MoSe4W (P-6m2, hexagonal), +2.25% biaxial strain in the (0001) plane by optB88-vdW => calculated Eg 0.64 eV; vs lab value: Mo0.5W0.5Se2 (monolayer, P63/mmc): optical gap = 1.57 eV (monolayer, 300 K, photoluminescence)
Cd3CoO4 (Pm, monoclinic) by PBEsol => calculated Eg 0.00 eV
BiS3Sb, freestanding sheet, on the lattice of BiSbSe3 by PBEsol => calculated Eg 0.48 eV
Co7Ge3Si3Ti4 (R3m, rhombohedral), at 4 GPa by vdW-DF-cx => calculated Eg 0.00 eV
HgS2Zn (P3m1, trigonal) by r2SCAN => calculated Eg 0.80 eV
Ge3N8Si3 (C2, monoclinic), +1% uniaxial strain along [100], other dimensions held by HSE06@PBE => calculated Eg 4.13 eV
willemite-II Si3N4 (I-43d), +3% uniaxial strain along [001] by LAK => calculated Eg 5.03 eV; vs lab value: unstrained Si3N4 (Fd-3m): band gap = 4.85 eV (powder, soft X-ray emission and absorption)
GaInN2 (P63mc, hexagonal), at 6 GPa by HSE06@PBE => calculated Eg 1.45 eV; vs lab value: In0.5Ga0.5N (alloy, wurtzite, P63mc): band gap = 1.75 eV (film, 295 K, optical absorption)
SeTe11 (C2, monoclinic), +1% biaxial strain in the (001) plane by PBE => calculated Eg 0.00 eV
CsF6RbZr (P-3m1, trigonal), P-3m1 order with 100% unlike pairs by PBE => calculated Eg 6.84 eV
SSeSn, freestanding sheet by LDA => calculated Eg 0.84 eV
Ba2O6SnTi (P4/mmm, tetragonal) by HSE06 => calculated Eg 3.22 eV
Al2Ge2O7 (C2/c, monoclinic) by LDA => calculated Eg 3.27 eV
O9TeW2 (Cmmm, orthorhombic) by HSEsol => calculated Eg 1.66 eV
TeO3 (R-3c), -3% biaxial strain in the (0001) plane by HSE06@PBE => calculated Eg 2.71 eV; vs lab value: unstrained TeO3 (VF3-type rhombohedral (phase I, beta-TeO3), R-3c): band gap = 3.25 eV (powder)
HfTiO4 (hafnium titanate) (I41/amd, tetragonal) by HSE03 => calculated Eg 5.01 eV; vs lab value: HfTiO4 (orthorhombic, Pbcn): optical gap = 3.42 eV (film, annealed, indirect allowed transition, XPS Hf:Ti 0.38:0.62, optical absorption)
Sr3MgPtO6 (R-3c) by PBEsol => calculated Eg 2.77 eV
Ge2Lu2O5 (P-3m1, trigonal), at 2 GPa by PBE0@PBE => calculated Eg 2.16 eV
AsNY2 (P3m1, trigonal) by HSE06@PBE => calculated Eg 1.85 eV
ScZnInO4 (R3m), +4.5% shear strain between [0001] and [11-20] by PBEsol => calculated Eg 1.81 eV
Ti2CN (P-3m1) by PBEsol => calculated Eg 0.00 eV
Tl2Te5 (I4/m) by HSE06@PBE => calculated Eg 0.60 eV
beta-niobium subnitride, +1.2% biaxial strain in the (0001) plane by LDA => calculated Eg 0.00 eV; vs lab value: unstrained Nb2N (hexagonal, P63/mmc): band gap = 0 eV (a metal, no gap)
AgIn2 (R3m, rhombohedral), +1.5% uniaxial strain along [11-20], other dimensions held by LDA => calculated Eg 0.00 eV; vs lab value: unstrained AgIn2 (C16, I4/mcm): band gap = 0 eV (a metal, no gap)
N2NbTi (P4/mmm, tetragonal) by r2SCAN => calculated Eg 0.00 eV
Al2MnTe4 (I-42m, tetragonal) by HSEsol => calculated Eg 1.87 eV
Sr2AlTaO6 (P4/mmm) by PBE => calculated Eg 1.09 eV
ZnSiO3 (zinc metasilicate) (Imm2, orthorhombic), started as Imm2 by PBEsol => calculated Eg 2.54 eV
HfSe8Zr3 (P-4m2, tetragonal), at 2 GPa by PBE => calculated Eg 0.27 eV
D019 SnV3 (P63/mmc, hexagonal), at 4 GPa by r2SCAN => calculated Eg 0.00 eV; vs lab value: SnV3 (A15, Pm-3n) at ambient pressure: band gap = 0 eV (a metal, no gap)
Ba2O6PbTi (P4/mmm, tetragonal) by PW91 (remark: doubtful: the gap is so narrow that the bands may be crossed or inverted) => calculated Eg 0.02 eV
C2NbTa (Cm, monoclinic), +0.5% uniaxial strain along [001] by r2SCAN => calculated Eg 0.00 eV